Computed values

1. Rb2IrAgH6 (#164): r2SCAN principal component of the electric field gradient at the iridium site 9.04 ×10²¹ V/m², Ir quadrupolar asymmetry parameter ηQ 0.00
2. 3R-MoSe2, antisite Mo on the Se sublattice, position 3a, x/a = 0, y/b = 0, z/c = 0.42: HSE06 (+1/0) charge transition level above the VBM 0.10 eV, (+1/0) charge transition level below the CBM 1.31 eV, (0/−1) charge transition level above the VBM 0.64 eV, (0/−1) charge transition level below the CBM 0.77 eV
3. Li8Nb2O9 (P-1), Cl on O's site, site 2i at 0.42 0.36 0.06: r2SCAN with HSE06 band edges (remark: further charges may be stable) (+1/0) charge transition level below the CBM 0.88 eV
4. Pd2Ag5Au2 (P-1): r2SCAN Au NQCC (absolute value) 43.4 MHz, highest-frequency Au NQR line 22.4 MHz
5. MnAu2Zn (Fm-3m): r2SCAN universal anisotropy index (5G_V/GR + KV/KR − 6) 12
6. BaYAgS3 (#63): r2SCAN + SOC number density of carriers of each sign without doping at 900 K 4.3e+14 cm⁻³
7. B1 AgBr, structure from r2SCAN relaxation: r2SCAN with independent particles and G0W0's gap, where absorption reaches 1 per μm (remark: by direct transitions alone, 1.51 eV above the indirect gap) calculated Eg^opt 4.12 eV; vs measured: band gap 2.5 eV (powder, UV-vis diffuse reflectance)
8. La4Mg5 (I4/mmm): r2SCAN principal component of the electric field gradient at the lanthanum site -1.84 ×10²¹ V/m², La quadrupolar asymmetry parameter ηQ 0.73, La NQCC (absolute value) 9.18 MHz, highest-frequency La NQR line 1.86 MHz
9. scheelite LuNbO4 (#88), Nb interstitial: r2SCAN with HSE06 band edges (remark: further charges may be stable) zero-phonon transition energy for hole capture by the q = +4 defect 3.14 eV, dFC (hole capture, initial charge state +4) 1.20 eV, mean energy of the phonons coupled to hole capture by a centre of charge +4 60 meV, emission peak energy for radiative hole capture in charge state +4 1.94 eV, emission FWHM at 300 K for hole capture in charge state +4 0.69 eV
10. WMoS4 (#38), Mo interstitial: HSE06 (+2/+1) charge transition level above the VBM 0.52 eV, (+2/+1) charge transition level below the CBM 1.01 eV
11. Ba8PtAgAu2 (#10), 197Au Mössbauer spectroscopy: r2SCAN quadrupolar splitting for Au 0.58 mm/s, principal component of the electric field gradient at the gold site 4.86 ×10²¹ V/m², Au quadrupolar asymmetry parameter ηQ 0.89
12. Cd5OS4 (#119), vacant S site, Wyckoff position 4f (0, 0.5, 0.05): DD-RSH-CAM (remark: further charges may be stable) (+2/0) charge transition level above the VBM 1.79 eV, (+2/0) charge transition level below the CBM 0.49 eV
13. CaIr4Ge6 (#121): r2SCAN Ir NQCC (absolute value) 191 MHz, highest-frequency Ir NQR line 95.8 MHz
14. KAu2AsS4 (#23), 197Au Mössbauer spectroscopy: r2SCAN+rVV10 quadrupolar splitting for Au -4.94 mm/s, principal component of the electric field gradient at the gold site -46.4 ×10²¹ V/m², Au quadrupolar asymmetry parameter ηQ 0.18
15. Rb3KAu2As2 (#6), 197Au Mössbauer spectroscopy: r2SCAN+rVV10 quadrupolar splitting for Au -5.48 mm/s, principal component of the electric field gradient at the gold site -51.6 ×10²¹ V/m², Au quadrupolar asymmetry parameter ηQ 0.09
16. Ag2CdSnS4 (Pm): HSE06 + SOC intrinsic Seebeck coefficient at 300 K -439 μV K⁻¹, intrinsic Seebeck coefficient at 600 K -242 μV K⁻¹, intrinsic Seebeck coefficient at 900 K -176 μV K⁻¹